DFT results

With PBEsol, we obtain for BaTiMnP2O (Pmmm) a longitudinal sound speed in the polycrystalline material of 5.393 km s⁻¹, a S-wave velocity of the polycrystalline material of 3.163 km s⁻¹ and a ΘD (elastic) of 403.8 K.

With AM05, we obtain for Ti3Ru (Immm) a N(E) within ~0.2 eV of EF of 1.123 states/eV per atom and a ⟨vF⟩ of 2.601 10⁵ m/s.

With PET-OMat-S (machine-learned potential), we obtain for Nb2PbC (P6_3/mmc) a lowest Γ-point phonon frequency excluding acoustic modes (imaginary reported as negative) of 52.29 cm-1.

Calculations on Mg2Zn3Se5 (R3m) with rMGGAC yield a calculated min. direct gap of 2.939 eV.

With MACE-MPA-0 (machine-learned potential), we obtain for WIrTiAl (F-43m) (lattice parameters set to NbIrTiAl values) a lowest Γ-point phonon frequency excluding acoustic modes (imaginary reported as negative) of 49.53 cm-1.

Calculations on CaAgI2Br (C2) with HSE06 yield an electron band mass of 0.28 m0.

Calculations on AuAlSe2 (P4_2/m) with r2SCAN yield a hole conductivity effective mass (directional harmonic mean) of 0.717 m0.

Calculations on WFe4 (I4/mmm) with TM yield a cell volume per atom of 12.1 Å^3/atom.

With PBEsol, we obtain for Na3PSe4 (Pmn2_1) an electron band mass of 0.38 m0.

With PBEsol, we obtain for RhAs (P6_3/mmc) (lattice parameters set to RhSb values) a lowest Γ-point phonon frequency excluding acoustic modes (imaginary reported as negative) of -80.33 cm-1.

Calculations on TiAlGe (P-62m) (lattice parameters set to ScAlGe values) with LDA yield a magnetic moment of 0.00 μB/atom.

With PET-OMAD-S (machine-learned potential), we obtain for AuCu (R-3m) a bulk modulus B0 of 157 GPa. In the lab, AuCu (alloy, Fm-3m) shows a bulk modulus of 163 GPa ((C11+2C12)/3 from measured elastic constants).

With HSE06, we obtain for PbGe2Te3 (Cm) (under biaxial strain of -2% in the (001) plane) a calculated min. direct gap of 1.241 eV.

Calculations on Zr2CSb (P63/mmc) with HSE06 (remark: without LO-TO splitting) yield a maximum zone-center phonon frequency (no LO-TO splitting) of 550 cm-1.

Calculations on Cd5S2Se3 (R-3m) with LDA yield a N(E) within ~0.2 eV of EF of 0.246 states/eV per atom.

Calculations on Ru2N (Pnnm) with OFR2 yield a ΔHf of 0.31 eV atom⁻¹.